Relaxed structures from a DFT study of Sn on S's site in ZnS (F-43m)

They can include metastable forms and reference structures, such as a clean host or a free molecule. Learned potentials proposed many of the starting structures, and made any amorphous part.

A periodic cell (S26SnZn27, charge -2), relaxed in r2SCAN with forces of up to 0.24 eV/Å left:
54
Lattice="-8.0852 0 8.0852 0 8.0852 8.0852 -8.0852 8.0852 0" pbc="T T T"
Zn -5.383 2.705 2.701
Zn -8.087 5.415 2.699
Zn -10.759 8.084 2.697
Zn -5.371 8.052 2.705
Zn -0.058 2.747 2.756
S -4.038 4.054 4.045
S -6.742 6.695 4.08
S -9.488 9.416 4.103
Zn -8.08 2.694 5.43
Zn -2.692 2.707 5.386
Zn -5.401 5.41 5.382
Zn -13.472 8.085 5.411
Zn -8.083 8.082 5.37
S -6.725 4.093 6.684
S -9.421 6.723 6.742
S -4.03 6.738 6.726
S -12.06 9.418 6.676
S -6.736 9.43 6.74
S -9.435 12.137 6.734
Zn -5.322 2.748 8.024
Zn -10.74 2.695 8.086
Zn -13.469 5.416 8.078
Zn -8.079 5.355 8.088
Zn -2.689 5.41 8.09
Zn -0.02 8.048 8.064
Zn -10.795 8.081 8.081
Zn -5.383 8.081 8.078
Zn -8.089 10.792 8.079
S -9.485 4.094 9.44
S -12.082 6.691 9.423
S -6.733 6.732 9.435
S -9.429 9.429 9.43
S -4.042 9.427 9.435
Sn -14.827 9.47 9.424
S -6.733 12.123 9.433
S -12.066 12.181 9.429
S -9.472 14.777 9.442
Zn -10.783 5.408 10.771
Zn -8.091 8.082 10.785
Zn -10.811 10.783 10.782
Zn -13.473 13.444 10.778
S -9.44 6.738 12.139
S -6.733 9.425 12.126
S -9.422 12.11 12.13
S -12.13 14.814 12.125
S -12.096 9.423 12.155
S -14.824 12.181 12.183
Zn -13.473 10.781 13.437
Zn -8.076 5.406 13.479
Zn -10.781 8.126 13.471
Zn -10.78 13.47 13.475
S -9.462 9.418 14.79
S -12.127 12.107 14.827
S -14.814 14.776 14.779

A periodic cell (S26SnZn27, charge +2), relaxed in r2SCAN:
54
Lattice="-8.0852 0 8.0852 0 8.0852 8.0852 -8.0852 8.0852 0" pbc="T T T"
Zn -5.408 5.391 0.03
Zn -8.061 5.386 2.686
Zn -2.718 5.382 2.712
Zn -0.316 3.049 3.014
Zn -5.166 8.044 2.954
S -9.406 9.373 4.032
S -4.036 4.001 4.051
S -6.72 6.715 4.07
Zn -10.781 5.4 5.394
Zn -5.374 5.369 5.386
Zn -2.703 7.979 5.387
Zn -8.036 8.062 5.445
Zn -10.774 10.764 5.396
Zn -8.096 13.467 5.417
Zn -5.363 10.762 5.461
S -6.789 4.032 6.722
S -9.435 6.737 6.743
S -9.427 12.089 6.746
S -4.051 6.689 6.761
S -12.132 9.372 6.753
S -6.726 9.424 6.76
Zn -5.087 3.021 7.777
Zn -0.258 8.061 7.81
Zn -8.076 5.435 8.093
Zn -10.735 8.066 8.138
Zn -5.386 8.078 8.09
Zn -8.07 10.769 8.105
Zn -2.761 10.769 8.063
Zn -10.757 13.462 8.081
S -9.458 4.042 9.386
S -6.737 6.736 9.437
S -9.417 9.425 9.449
S -4.053 9.428 9.429
S -6.736 12.119 9.439
S -9.42 14.827 9.421
S -12.127 6.736 9.46
Sn -14.864 9.223 9.469
S -12.108 12.115 9.486
Zn -2.736 8.072 10.739
Zn -5.395 5.438 10.776
Zn -8.085 8.078 10.786
Zn -10.72 10.759 10.813
Zn -5.4 10.772 10.774
S -9.417 6.691 12.12
S -6.745 9.427 12.119
S -9.426 12.17 12.118
S -12.123 14.825 12.13
S -12.02 9.472 12.245
S -14.769 12.125 12.159
Zn -5.43 8.072 13.432
Zn -8.111 10.77 13.411
S -9.563 9.487 14.695
S -12.141 12.174 14.84
S -14.837 14.826 14.83

A periodic cell (S26SnZn27, charge +2, atomic moments summing to 1.2 μB), relaxed in r2SCAN:
54
Lattice="-8.0852 0 8.0852 0 8.0852 8.0852 -8.0852 8.0852 0" pbc="T T T"
Zn -2.71 5.394 2.726
Zn -0.216 3.047 2.921
Zn -5.164 7.859 2.917
S -4.047 4.017 4.05
S -9.394 9.42 4.011
S -6.764 6.699 4.069
Zn -2.691 2.7 5.389
Zn -10.78 5.393 5.395
Zn -5.372 5.387 5.39
Zn -0.03 5.393 5.408
Zn -8.061 8.094 5.432
Zn -2.699 8.061 5.396
Zn -5.382 10.763 5.436
S -6.79 4.062 6.717
S -4.047 6.721 6.748
S -9.441 6.753 6.727
S -9.435 12.101 6.748
S -12.147 9.405 6.763
S -6.731 9.428 6.754
Zn -5.129 3.034 7.827
Zn -0.21 7.861 7.853
Zn -2.691 5.388 8.07
Zn -8.09 5.453 8.092
Zn -10.738 8.087 8.116
Zn -5.391 8.083 8.091
Zn -8.079 10.771 8.097
Zn -2.732 10.763 8.082
Zn -5.397 13.429 8.097
S -9.48 4.087 9.389
S -12.105 6.699 9.408
S -6.736 6.741 9.439
S -9.42 9.426 9.445
S -4.051 9.429 9.432
S -6.737 12.109 9.437
Sn -14.891 9.375 9.5
S -12.101 12.144 9.493
S -9.449 14.788 9.463
Zn -5.39 5.455 10.794
Zn -8.086 8.079 10.787
Zn -2.731 8.096 10.76
Zn -10.738 10.753 10.8
Zn -5.397 10.772 10.777
Zn -8.077 13.428 10.778
S -9.435 6.724 12.134
S -6.743 9.427 12.122
S -9.438 12.128 12.138
S -12.108 14.841 12.143
S -12.102 9.442 12.164
S -14.772 12.174 12.184
Zn -5.415 8.088 13.437
Zn -8.098 10.756 13.439
S -9.465 9.442 14.798
S -12.12 12.128 14.823
S -14.79 14.778 14.8

A periodic cell (S26SnZn27, charge +4), relaxed in r2SCAN with forces of up to 0.11 eV/Å left:
54
Lattice="-8.0852 0 8.0852 0 8.0852 8.0852 -8.0852 8.0852 0" pbc="T T T"
Zn -2.752 5.457 2.81
Zn -5.072 7.78 3.016
Zn -0.34 3.038 3.229
S -4.011 3.99 4.074
S -6.746 6.703 4.077
S -9.439 9.353 4.077
Zn -5.273 5.456 5.335
Zn -2.744 7.968 5.344
Zn -10.78 5.393 5.391
Zn -10.745 10.735 5.436
Zn -8.031 13.429 5.437
Zn -8.044 8.085 5.459
Zn -5.385 10.736 5.47
S -9.452 6.742 6.723
S -12.103 9.35 6.737
S -6.775 3.992 6.795
S -4.007 6.7 6.8
S -6.724 9.41 6.77
S -9.414 12.103 6.761
Zn -0.352 7.548 7.742
Zn -4.87 3.034 7.757
Zn -8.085 5.583 8.093
Zn -10.717 8.085 8.131
Zn -5.393 8.086 8.1
Zn -8.073 10.757 8.107
Zn -2.882 10.79 8.11
Zn -10.739 13.429 8.142
Zn -5.392 13.411 8.135
Sn -7.612 2.229 8.564
S -9.38 3.99 9.404
S -12.101 6.703 9.427
S -6.731 12.094 9.446
S -6.712 6.74 9.463
S -9.409 9.411 9.454
S -4.056 9.405 9.46
S -12.097 12.124 9.526
S -9.436 14.784 9.517
Zn -5.383 5.446 10.799
Zn -8.076 8.086 10.78
Zn -2.751 8.081 10.789
Zn -10.71 10.739 10.792
Zn -5.393 10.777 10.781
Zn -8.04 13.412 10.785
S -6.718 9.406 12.116
S -9.443 12.14 12.129
S -12.114 14.81 12.147
S -9.374 6.698 12.167
S -12.084 9.44 12.178
S -14.737 12.118 12.168
Zn -8.068 10.785 13.298
Zn -5.39 8.079 13.422
S -12.131 12.143 14.815
S -14.747 14.786 14.828
S -9.37 9.474 14.894

A periodic cell (S26SnZn27, charge -1, atomic moments summing to 0.7 μB), relaxed in r2SCAN:
54
Lattice="-8.0852 0 8.0852 0 8.0852 8.0852 -8.0852 8.0852 0" pbc="T T T"
Zn -5.382 2.693 2.694
Zn -8.084 5.393 2.699
Zn -2.693 5.385 2.695
Zn -10.742 8.089 2.685
Zn -5.337 8 2.779
S -4.03 4.024 4.048
S -9.41 9.455 4.036
S -6.74 6.672 4.095
Zn -10.77 5.387 5.395
Zn -5.375 5.386 5.386
Zn -13.473 8.09 5.414
Zn -8.071 8.086 5.373
Zn -10.774 10.757 5.391
Zn -8.084 13.469 5.392
S -6.77 4.102 6.683
S -4.03 6.718 6.735
S -9.439 6.763 6.734
S -6.725 9.425 6.737
S -9.429 12.107 6.736
S -12.132 9.458 6.752
Zn -5.366 2.901 8.048
Zn -0.042 7.995 8.006
Zn -10.744 2.674 8.071
Zn -13.457 5.393 8.085
Zn -8.092 5.412 8.077
Zn -10.803 8.089 8.098
Zn -5.373 8.079 8.08
Zn -8.076 10.777 8.088
Zn -10.769 13.47 8.082
S -9.465 4.089 9.408
S -12.082 6.685 9.438
S -6.727 6.735 9.437
Sn -14.816 9.39 9.428
S -9.43 9.426 9.437
S -4.026 9.424 9.432
S -6.728 12.119 9.434
S -9.463 14.765 9.433
S -12.072 12.177 9.468
Zn -8.092 2.892 10.828
Zn -8.086 8.08 10.787
Zn -10.792 10.762 10.8
Zn -13.447 13.502 10.798
S -9.429 6.717 12.13
S -6.731 9.425 12.131
S -9.43 12.113 12.131
S -12.098 14.85 12.143
S -12.084 9.405 12.167
S -14.767 12.183 12.187
Zn -10.773 8.083 13.473
Zn -13.441 10.761 13.467
Zn -8.096 10.763 13.489
S -9.457 9.402 14.783
S -12.107 12.111 14.829
S -14.801 14.754 14.775

A periodic cell (S26SnZn27, charge +1, atomic moments summing to 0.6 μB), relaxed in r2SCAN with forces of up to 0.11 eV/Å left:
54
Lattice="-8.0852 0 8.0852 0 8.0852 8.0852 -8.0852 8.0852 0" pbc="T T T"
Zn -5.396 5.389 0.012
Zn -8.072 5.391 2.684
Zn -2.7 5.376 2.692
Zn -0.25 3.006 2.939
Zn -5.246 8.034 2.886
S -4.027 4.003 4.035
S -9.406 9.391 4.019
S -6.727 6.697 4.067
Zn -5.363 5.383 5.361
Zn -2.689 8.016 5.375
Zn -8.039 8.06 5.412
Zn -5.352 10.748 5.424
Zn -10.785 10.758 5.394
Zn -8.086 13.46 5.394
S -6.788 4.091 6.666
S -4.036 6.697 6.732
S -9.453 6.759 6.73
S -6.726 9.422 6.742
S -9.424 12.087 6.726
S -12.17 9.419 6.775
Zn -5.252 3.003 7.911
Zn -0.189 8.04 7.908
Zn -2.735 10.754 8.046
Zn -8.079 5.442 8.062
Zn -10.773 8.08 8.121
Zn -5.377 8.071 8.069
Zn -8.074 10.769 8.092
Zn -10.756 13.464 8.06
S -9.448 4.043 9.367
S -12.113 6.712 9.449
S -6.734 6.74 9.426
Sn -14.741 9.317 9.359
S -9.428 9.428 9.438
S -4.05 9.423 9.42
S -6.737 12.118 9.428
S -9.447 14.791 9.417
S -12.081 12.162 9.467
Zn -2.719 8.066 10.732
Zn -5.377 5.435 10.765
Zn -8.087 8.082 10.778
Zn -10.757 10.765 10.795
Zn -5.397 10.774 10.767
S -9.415 6.692 12.111
S -6.744 9.428 12.116
S -14.763 12.125 12.143
S -9.436 12.15 12.111
S -12.124 14.841 12.132
S -12.04 9.439 12.203
Zn -8.111 10.772 13.429
Zn -5.424 8.083 13.455
Zn -10.781 13.481 13.467
S -9.519 9.451 14.724
S -12.133 12.15 14.823
S -14.831 14.796 14.805

A periodic cell (S26SnZn27, charge +1, atomic moments summing to 1.8 μB), relaxed in r2SCAN:
54
Lattice="-8.0852 0 8.0852 0 8.0852 8.0852 -8.0852 8.0852 0" pbc="T T T"
Zn -5.388 2.697 2.694
Zn -2.696 5.399 2.708
Zn -0.183 2.881 2.879
Zn -5.2 7.901 2.88
S -4.042 4.043 4.041
S -6.759 6.712 4.064
S -9.461 9.408 4.074
Zn -2.693 2.72 5.388
Zn -10.778 5.392 5.39
Zn -5.375 5.4 5.386
Zn -0.012 5.399 5.391
Zn -8.078 8.092 5.418
Zn -2.694 8.081 5.389
Zn -5.392 10.778 5.412
S -6.751 4.07 6.706
S -9.43 6.731 6.736
S -4.039 6.737 6.737
S -12.093 9.408 6.704
S -6.734 9.431 6.744
S -9.428 12.127 6.739
Zn -5.2 2.882 7.9
Zn -0.184 7.901 7.899
Zn -8.077 5.415 8.087
Zn -2.69 5.4 8.069
Zn -10.749 8.093 8.088
Zn -5.388 8.088 8.086
Zn -8.083 10.782 8.085
Zn -2.713 10.778 8.088
Zn -5.392 13.451 8.088
S -9.462 4.071 9.413
S -12.101 6.711 9.406
S -6.735 6.74 9.432
S -9.423 9.431 9.433
S -4.045 9.431 9.431
Sn -14.822 9.454 9.43
S -6.734 12.118 9.432
S -12.091 12.157 9.452
S -9.454 14.794 9.458
Zn -5.393 5.418 10.775
Zn -8.082 8.087 10.779
Zn -2.722 8.093 10.775
Zn -10.755 10.778 10.776
Zn -8.078 13.451 10.776
S -9.432 6.737 12.128
S -6.736 9.431 12.121
S -9.432 12.126 12.13
S -12.123 14.816 12.129
S -12.101 9.453 12.151
S -14.802 12.156 12.159
Zn -5.392 8.092 13.445
Zn -8.078 10.779 13.453
S -9.455 9.452 14.797
S -12.122 12.125 14.821
S -14.795 14.795 14.799

A periodic cell (S26SnZn27, charge +3, atomic moments summing to 0.6 μB), relaxed in r2SCAN:
54
Lattice="-8.0852 0 8.0852 0 8.0852 8.0852 -8.0852 8.0852 0" pbc="T T T"
Sn -7.537 8.908 1.887
Zn -5.372 2.683 2.695
Zn -8.007 5.265 2.754
Zn -5.225 7.874 2.942
Zn -0.373 3.3 3
S -3.995 4.014 4.038
S -9.277 9.39 3.95
S -6.72 6.613 4.165
Zn -10.767 5.393 5.399
Zn -10.764 10.835 5.435
Zn -5.383 10.775 5.434
Zn -5.315 5.304 5.475
Zn -8.011 8.038 5.506
S -9.437 6.735 6.742
S -12.061 9.396 6.714
S -9.356 12.125 6.738
S -6.753 3.99 6.785
S -3.993 6.729 6.755
S -6.699 9.427 6.754
Zn -0.363 7.841 7.547
Zn -5.038 2.977 7.813
Zn -10.742 13.454 8.048
Zn -8.051 5.452 8.079
Zn -10.723 8.087 8.125
Zn -5.371 8.08 8.089
Zn -8.044 10.755 8.109
Zn -2.776 10.792 8.063
Zn -5.4 13.451 8.105
S -9.526 4.134 9.345
S -6.722 6.748 9.427
S -12.17 6.771 9.408
S -9.404 9.427 9.439
S -4.029 9.428 9.425
S -6.704 12.1 9.436
S -12.055 12.155 9.471
S -9.285 14.878 9.493
Zn -10.837 5.465 10.772
Zn -5.364 5.467 10.752
Zn -8.072 8.088 10.776
Zn -2.773 8.093 10.769
Zn -10.722 10.752 10.786
S -9.427 6.731 12.117
S -6.727 9.432 12.111
S -12.152 9.469 12.113
S -9.438 12.123 12.139
S -14.754 12.167 12.134
S -12.094 14.823 12.135
Zn -10.828 8.079 13.396
Zn -5.373 8.122 13.409
Zn -8.054 10.785 13.421
Zn -8.052 5.434 13.464
S -9.541 9.514 14.707
S -12.149 12.16 14.81
S -14.769 14.842 14.806

A periodic cell (S26SnZn27, charge +4), relaxed in r2SCAN:
54
Lattice="-8.0852 0 8.0852 0 8.0852 8.0852 -8.0852 8.0852 0" pbc="T T T"
Zn -2.715 5.388 2.704
Zn -0.303 2.967 2.983
Zn -5.128 7.778 3.012
S -6.866 6.755 4.026
S -9.436 9.348 4.031
S -4.094 4.009 4.101
Zn -5.483 5.499 5.267
Zn -10.689 10.731 5.3
Zn -0.013 5.388 5.398
Zn -2.716 8.069 5.402
Zn -8.124 8.088 5.5
Zn -5.437 10.758 5.485
S -6.735 3.937 6.832
S -9.482 6.711 6.762
S -4.093 6.656 6.771
S -6.768 9.399 6.782
S -12.228 9.469 6.835
S -9.483 12.092 6.778
Zn -4.288 3.87 6.946
Zn -0.328 7.783 7.818
Zn -8.143 5.443 8.143
Zn -5.455 8.072 8.143
Zn -8.099 10.727 8.139
Zn -2.803 10.758 8.114
Zn -5.444 13.398 8.12
Zn -10.75 8.062 8.15
Zn -10.675 13.571 8.155
Sn -14.031 10.24 8.634
S -9.485 4.015 9.417
S -12.174 6.706 9.422
S -12.226 12.027 9.413
S -6.777 6.713 9.466
S -9.452 9.401 9.471
S -4.095 9.403 9.457
S -6.772 12.082 9.463
S -9.432 14.829 9.543
Zn -5.455 5.44 10.827
Zn -8.126 8.052 10.815
Zn -2.818 8.079 10.801
Zn -10.75 10.72 10.824
Zn -5.453 10.727 10.791
Zn -8.115 13.36 10.799
S -6.78 9.399 12.144
S -9.477 6.697 12.166
S -12.171 9.442 12.173
S -14.819 12.097 12.164
S -9.484 12.106 12.168
S -12.159 14.795 12.169
Zn -5.458 8.061 13.441
Zn -8.141 10.72 13.429
Zn -10.83 13.453 13.518
S -9.486 9.444 14.852
S -12.168 12.112 14.851
S -14.826 14.798 14.86

A periodic cell (S26SnZn27, charge +3, atomic moments summing to 0.6 μB), relaxed in r2SCAN with forces of up to 0.17 eV/Å left:
54
Lattice="-8.0852 0 8.0852 0 8.0852 8.0852 -8.0852 8.0852 0" pbc="T T T"
Zn -5.368 5.323 0.053
Zn -2.64 5.349 2.737
Zn -5.105 7.946 2.851
Zn -0.31 2.972 3.028
S -6.801 6.862 3.917
S -4.061 4.029 4.069
S -9.496 9.388 4.085
Zn -5.455 5.546 5.196
Zn -2.665 2.735 5.39
Zn -2.682 8.023 5.437
Zn -8.076 8.111 5.437
Zn -5.376 10.742 5.483
Zn -8.064 13.459 5.457
S -6.867 4.22 6.536
S -9.45 6.738 6.703
S -4.085 6.659 6.756
S -6.741 9.408 6.775
S -9.434 12.089 6.804
S -12.234 9.422 6.885
Zn -4.859 3.616 7.28
Zn -0.318 7.823 7.837
Zn -8.114 5.458 8.092
Zn -10.679 8.036 8.138
Zn -5.413 8.064 8.11
Zn -8.057 10.743 8.143
Zn -2.736 10.76 8.116
Zn -10.754 13.486 8.098
Sn -13.98 9.691 8.973
S -9.409 4.011 9.41
S -12.047 6.656 9.434
S -6.745 6.704 9.444
S -4.074 9.416 9.433
S -9.41 9.397 9.472
S -12.266 11.956 9.464
S -6.733 12.106 9.463
S -9.487 14.802 9.491
Zn -5.45 5.414 10.818
Zn -8.083 8.035 10.807
Zn -2.799 8.091 10.791
Zn -10.709 10.705 10.838
Zn -5.401 10.758 10.79
Zn -8.079 13.437 10.77
S -6.75 9.407 12.125
S -9.46 12.144 12.113
S -9.407 6.686 12.187
S -12.067 9.431 12.229
S -14.794 12.091 12.193
S -12.154 14.797 12.155
Zn -5.443 8.072 13.441
Zn -8.124 10.745 13.388
Zn -10.806 13.457 13.491
S -9.451 9.458 14.819
S -12.121 12.111 14.851
S -14.786 14.821 14.905

A periodic cell (S26SnZn27, charge +2, atomic moments summing to 1.2 μB), relaxed in r2SCAN:
54
Lattice="-8.0852 0 8.0852 0 8.0852 8.0852 -8.0852 8.0852 0" pbc="T T T"
Zn -2.706 5.379 2.734
Zn -0.196 3.033 2.919
Zn -5.117 7.841 2.926
S -9.382 9.406 4.021
S -4.042 3.999 4.056
S -6.747 6.698 4.065
Zn -5.375 5.366 5.395
Zn -2.7 8.039 5.405
Zn -8.051 8.083 5.44
Zn -10.764 10.764 5.384
Zn -5.375 10.753 5.441
Zn -8.11 13.458 5.417
S -6.774 4.019 6.74
S -9.415 6.718 6.725
S -12.111 9.364 6.747
S -4.049 6.696 6.758
S -6.722 9.416 6.758
S -9.438 12.085 6.755
Zn -5.063 3.002 7.775
Zn -0.206 7.84 7.817
Zn -8.076 5.428 8.107
Zn -10.707 8.057 8.114
Zn -5.387 8.075 8.098
Zn -8.077 10.756 8.098
Zn -2.725 10.752 8.095
Zn -5.381 13.412 8.098
Zn -10.769 13.463 8.086
S -9.477 4.075 9.403
S -12.089 6.685 9.409
S -6.72 6.72 9.445
S -4.04 9.408 9.441
S -6.727 12.091 9.439
S -9.413 9.407 9.452
S -12.109 12.104 9.483
S -9.421 14.787 9.465
Sn -14.951 9.302 9.577
Zn -5.38 5.428 10.796
Zn -8.082 8.055 10.789
Zn -2.715 8.086 10.773
Zn -10.726 10.742 10.802
Zn -5.391 10.752 10.781
Zn -8.061 13.41 10.787
S -9.431 6.706 12.146
S -6.731 9.396 12.124
S -9.42 12.108 12.141
S -12.092 14.812 12.133
S -12.086 9.429 12.172
S -14.765 12.162 12.197
Zn -5.395 8.057 13.425
Zn -8.082 10.734 13.435
Zn -10.77 13.46 13.478
S -9.462 9.43 14.796
S -12.105 12.109 14.825
S -14.775 14.761 14.797

A periodic cell (S26SnZn27, charge +2, atomic moments summing to 1.2 μB), relaxed in r2SCAN:
54
Lattice="-8.0852 0 8.0852 0 8.0852 8.0852 -8.0852 8.0852 0" pbc="T T T"
Zn -2.712 5.405 2.732
Zn -0.208 3.081 2.912
Zn -5.14 7.86 2.924
S -4.047 4.02 4.048
S -9.38 9.424 3.991
S -6.76 6.701 4.059
Zn -2.681 2.701 5.373
Zn -10.781 5.393 5.391
Zn -5.38 5.38 5.393
Zn -0.03 5.408 5.425
Zn -8.057 8.099 5.421
Zn -2.7 8.059 5.409
Zn -5.383 10.773 5.438
S -6.789 4.041 6.724
S -9.432 6.752 6.715
S -12.121 9.393 6.733
S -6.73 9.43 6.75
S -9.439 12.101 6.748
S -4.051 6.713 6.75
Zn -5.106 3.002 7.795
Zn -0.208 7.869 7.862
Zn -2.706 5.373 8.077
Zn -8.086 5.455 8.085
Zn -10.731 8.083 8.106
Zn -5.391 8.085 8.088
Zn -8.082 10.771 8.092
Zn -2.726 10.771 8.087
Zn -5.394 13.435 8.099
S -9.49 4.112 9.387
S -12.101 6.707 9.406
S -6.737 6.745 9.435
S -9.42 9.423 9.441
S -4.051 9.432 9.427
S -6.734 12.106 9.432
S -12.123 12.116 9.492
S -9.453 14.781 9.457
Sn -14.975 9.341 9.614
Zn -5.396 5.454 10.791
Zn -8.089 8.078 10.787
Zn -2.729 8.098 10.753
Zn -10.738 10.747 10.799
Zn -5.396 10.771 10.777
Zn -8.078 13.423 10.773
S -9.435 6.732 12.142
S -6.743 9.425 12.118
S -9.438 12.126 12.135
S -12.104 14.837 12.13
S -12.096 9.446 12.176
S -14.772 12.195 12.203
Zn -5.414 8.081 13.428
Zn -8.101 10.75 13.435
S -9.464 9.445 14.803
S -12.117 12.132 14.827
S -14.788 14.793 14.811

A periodic cell (S63SnZn64, charge -2), relaxed in r2SCAN:
128
Lattice="-10.7802 0 10.7802 0 10.7802 10.7802 -10.7802 10.7802 0" pbc="T T T"
Zn -5.38 2.695 2.692
Zn -8.089 5.404 2.691
Zn -10.781 8.124 2.694
Zn -8.039 10.728 2.736
Zn -13.44 10.784 2.698
Zn -0.064 2.758 2.758
S -4.053 4.051 4.047
S -6.733 6.731 4.045
S -9.433 9.367 4.109
S -12.206 12.132 4.12
Zn -8.087 2.695 5.399
Zn -2.726 2.704 5.419
Zn -5.392 5.395 5.388
Zn -13.472 8.088 5.387
Zn -8.086 8.069 5.409
Zn -10.783 10.784 5.353
S -6.732 4.051 6.726
S -9.449 6.744 6.731
S -4.043 6.741 6.737
S -12.127 9.43 6.741
S -6.732 9.432 6.743
S -14.821 12.109 6.736
S -9.437 12.127 6.728
S -12.132 14.832 6.747
Zn -10.774 2.695 8.126
Zn -5.357 2.703 8.051
Zn -13.474 5.389 8.085
Zn -8.087 5.428 8.052
Zn -2.694 5.395 8.085
Zn -16.172 8.088 8.088
Zn -10.789 8.086 8.087
Zn -5.391 8.093 8.084
Zn -18.862 10.785 8.12
Zn -13.474 10.771 8.085
Zn -8.089 10.787 8.072
Zn -10.778 13.475 8.074
S -9.425 4.119 9.357
S -12.126 6.736 9.432
S -6.73 6.75 9.425
S -14.817 9.43 9.432
S -9.43 9.435 9.433
S -4.05 9.431 9.425
S -17.437 12.133 9.353
S -12.126 12.129 9.433
S -6.74 12.125 9.435
S -14.812 14.831 9.427
S -9.435 14.821 9.434
S -12.131 17.511 9.427
Zn -8.018 2.759 10.716
Zn -0.048 10.726 10.733
Zn -13.435 2.695 10.785
Zn -10.776 5.352 10.783
Zn -5.357 5.428 10.78
Zn -18.866 8.123 10.779
Zn -13.472 8.085 10.77
Zn -8.088 8.077 10.782
Zn -2.718 8.068 10.778
Zn -16.204 10.786 10.776
Zn -10.782 10.78 10.778
Zn -5.378 10.787 10.783
Zn -13.484 13.476 10.781
Zn -8.084 13.478 10.779
Zn -10.777 16.184 10.783
S -12.202 4.12 12.133
S -14.828 6.743 12.109
S -9.432 6.73 12.127
S -17.447 9.366 12.123
S -12.126 9.434 12.129
S -6.738 9.434 12.125
S -14.83 12.128 12.123
S -9.432 12.125 12.127
S -4.033 12.127 12.131
Sn -20.215 12.15 12.122
S -12.125 14.822 12.126
S -6.74 14.821 12.13
S -17.441 14.901 12.121
S -14.817 17.524 12.145
S -9.433 17.528 12.127
S -12.199 20.145 12.128
Zn -13.507 5.427 13.472
Zn -16.149 8.068 13.472
Zn -10.777 8.077 13.471
Zn -13.487 10.787 13.471
Zn -8.083 10.78 13.477
Zn -16.209 13.476 13.469
Zn -10.781 13.478 13.476
Zn -18.868 16.134 13.472
Zn -13.476 16.17 13.484
Zn -16.173 18.867 13.484
S -12.135 6.75 14.829
S -14.816 9.431 14.827
S -9.435 9.434 14.822
S -12.125 12.125 14.82
S -6.738 12.129 14.822
S -14.821 14.82 14.82
S -9.43 14.821 14.82
S -17.517 17.517 14.823
S -12.126 17.512 14.822
S -14.826 20.21 14.824
S -17.456 12.126 14.883
S -20.218 14.9 14.896
Zn -18.871 13.476 16.129
Zn -10.779 5.427 16.2
Zn -13.476 8.093 16.169
Zn -16.149 10.794 16.191
Zn -10.776 10.787 16.182
Zn -13.473 13.487 16.169
Zn -16.17 16.169 16.169
Zn -10.789 16.17 16.17
Zn -18.855 18.867 16.168
Zn -16.171 21.552 16.169
S -12.134 9.431 17.51
S -14.824 12.147 17.516
S -9.428 12.127 17.527
S -17.519 14.82 17.518
S -12.125 14.82 17.518
S -20.195 17.522 17.522
S -14.822 17.519 17.517
S -17.516 20.21 17.514
Zn -10.78 8.068 18.841
Zn -13.501 10.795 18.839
Zn -16.171 13.486 18.866
Zn -18.856 16.17 18.864
S -12.191 12.124 20.149
S -20.211 20.146 20.142
S -14.823 14.82 20.214
S -17.518 17.512 20.213
Zn -16.17 16.169 21.55
